Computed values

| crystal | space group | case | method | remark | result | expt. |
|---|---|---|---|---|---|---|
| Y2Ni2O7 | Fd-3m, cubic | element: Ni | PBEsol+U+V | - | mean U by linear response 10.24 eV; mean V to the ligands by linear response 1.56 eV; d share of the valence-band top by PBEsol+U+V 2 % | - |
| Cs2IBr | Fm-3m, cubic | start: r²SCAN | G0W0@r2SCAN | - | least direct gap by G0W0 from r2SCAN 6.84 eV; excess of the least direct gap over the band gap by G0W0 from r2SCAN 0.03 eV | - |
| ilmenite-type NaBiO3 | - | - | HSE06 | - | volume 14.4 Å³ per atom | volume 14.30 Å³/atom (diffraction) |
| TiC on nitride planes Al·Al·Al·Al·Al·Al·Al·Al·Al·Al·Al on GaN at −1% strain | - | - | Our DFT code (LDA) | planes in order from the GaN | sheet density 9.48 10¹²/cm²; mean barrier height 2.25 eV; least buckling of a nitride plane 0.57 Å; depth of the electron gas 14.0 Å; subband splitting 0.298 eV | - |
| double perovskite Nd2MgTiO6 | - | (11-2) slab | r2SCAN | - | surface energy 1.34 J/m² | - |
| Ru2P | Pnma, orthorhombic | (210) slab | PET-MAD | - | transition-state energy for splitting H2O by a learned potential, which relaxed the structures 0.03 eV; adsorption energy of whole H2O by a learned potential, which relaxed the structures -0.68 eV; energy of H2O's fragments side by side by a learned potential, which relaxed the structures -0.18 eV | - |
| LaRhSi | P213 | (210) surface | r2SCAN+rVV10 | - | surface energy 1.53 J/m² | - |
| LiOs | P-6m2, hexagonal | - | PBE | - | volume 13.8 Å³ per atom | - |
| (methylamino)trimethylsilane at 240 °C | - | - | B3LYP-D3(BJ) | - | saddle energy on oxide 0.40 eV; reaction energy on oxide -0.82 eV | - |
| BeInGaTe4 | I-4, tetragonal | - | the study of doping limits (r2SCAN+rVV10, against HSE06's band edges) | - | n-type doping limit below the conduction-band bottom 0.49 eV; p-type doping limit above the valence-band top 0.42 eV | - |
| SrMnO3 | Pm-3m, cubic | transition: Néel | r2SCAN+U fit to orders | - | Curie-Weiss temperature by the fit to orders -336 K; magnon bandwidth by the fit to orders 40 meV; magnon speed by the fit to orders 13.1 km/s | - |
| ZrTi2Ge | P4/mmm, tetragonal | - | r2SCAN | - | density 5.96 g/cm³; energy above competing phases 17 meV/atom; cohesive energy 5.34 eV/atom; states at Fermi level 0.66 per eV per atom | - |
| Li2Ba3HfSi3 | Pmmn, orthorhombic | - | r2SCAN+rVV10 | - | formation energy -0.46 eV per atom | - |
| AlAs with 10^19 magnesium dopant atoms per cubic centimetre, synthesized at 400 °C with the anion share set to 0.3 | - | - | VASP (PBEsol with hybrid band edges) | - | log10 of the holes per cm³ 14.02; log10 of the solubility per cm³ 15.11; supersaturation 0.376 eV | - |
| SnS with 10^19.63 sodium dopant atoms per cubic centimetre, synthesized at 700 °C with the anion share set to 0.1 | - | - | VASP (PBEsol with hybrid band edges) | - | log10 of the holes per cm³ 19.63; log10 of the compensating charge per cm³ 17.39; log10 of the solubility per cm³ 20.34; supersaturation -0.291 eV | - |
| BaLaRh4 | F-43m, cubic | (100) slab, same orientation, cut at a different position | PBE | - | surface energy 1.24 J/m² | - |
| BaNiC2 | Amm2, orthorhombic | - | r2SCAN | - | net magnetic moment 0.00 μB per atom | - |
| Ba2Zn | I4/mmm, tetragonal | - | r2SCAN+rVV10 | - | net magnetic moment 0.00 μB per atom | - |
| Ba2Ir | P-3m1, trigonal | (0001) slab | PBE | - | surface energy 0.10 J/m² | - |
| PbBiVO5 | C2/m, monoclinic | (110) slab | r2SCAN+rVV10 | - | semilocal ionisation energy 5.67 eV; semilocal electron affinity 3.03 eV | - |
| SiO2 (ATO, 370 K, 4 bar) | - | 20% Xe, balance Kr | VASP (PBE-TS) | - | selectivity 11.6 | - |
| zinc-doped GaAs with a dopant concentration of 10^18.5 cm⁻³, annealed at 450 °C after growth at 600 °C, an anion share of 0.5 and a hydrogen partial pressure of 10^−1 bar | - | - | VASP (PBEsol with hybrid band edges) | - | log10 of the holes per cm³ 18.50; log10 of the compensating charge per cm³ 13.62; supersaturation -0.334 eV | - |
| Hf2Bi | I4/mmm, tetragonal | - | r2SCAN+rVV10 | - | net magnetic moment 0.13 μB per atom | - |
| CsRb3F4 | Pm-3m, cubic | - | r2SCAN | - | density 4.07 g/cm³; energy above competing phases 15 meV/atom; cohesive energy 3.66 eV/atom | - |
| Rh2GeTe | P21/c, monoclinic | - | PBEsol | - | volume 17.0 Å³ per atom | - |
| Sr2AlH4I3 | P21, monoclinic | - | r2SCAN+rVV10 | - | volume 26.7 Å³ per atom | - |
| Ba2Pb2Ti3O10 | Fmm2, orthorhombic | - | r2SCAN+rVV10 | - | volume 13.4 Å³ per atom | - |
| La2GdAcO6 | Pm | species: H2O | r2SCAN | - | energy given off on taking up H2O 1.47 eV per molecule; mass that the first step takes up as H2O 1.2 % | - |
| ZnF2 | Fm-3m | - | r2SCAN | - | net magnetic moment 0.00 μB per atom | - |
| Ru2AuAl3 | P4/mmm, tetragonal | - | r2SCAN | - | volume 14.0 Å³ per atom | - |
| LiGdO2 | P21/m, monoclinic | - | r2SCAN | - | volume 13.9 Å³ per atom | - |
| AlSi3C4 | P-43m, cubic | (100) slab | r2SCAN | - | surface energy 2.75 J/m² | - |